Computed values

crystal, symmetry, system, experimental value, method, remark, volume [Å3/atom]
Cs2MnF4, I4/mmm, -, -, HISS, not the ground state, 19.8
TaNa3Se3Te, "Cmc21, orthorhombic", -, -, HSE06, -, 28.0
Mo2WTaC4, "P3m1, trigonal", under 3 GPa pressure, -, r2SCAN, -, 10.6
AsNS2F6, "C2/m, monoclinic", under 8 GPa pressure, -, PET-OMat-S+D3(BJ) (machine-learned potential), -, 12.7
A15 Nb3Pt, Pm-3n, -1% biaxial strain in the (110) plane, unstrained Nb3Pt (Pm-3n): volume 17.13 Å³/atom (diffraction), PBEsol, -, 16.7
K3TaSe4, I-42m, -, -, PBEsol, -, 40.6
Hg3ZnS2Se2, "Fmm2, orthorhombic", -, -, PET-OMat-S (machine-learned potential), -, 26.9
MnPt7, Cmmm, +0.75% biaxial strain in the (001) plane, -, SevenNet-l3i5 (machine-learned potential), -, 15.4